SiH3I (P21/c): calculated and measured properties

Volume. Calculations give 18.97 Å³/atom with r²SCAN+rVV10, 19.64 Å³/atom with r²SCAN+D4 and 19.27 Å³/atom with r²SCAN+D3. In the lab it is 19.59 Å³/atom (diffraction).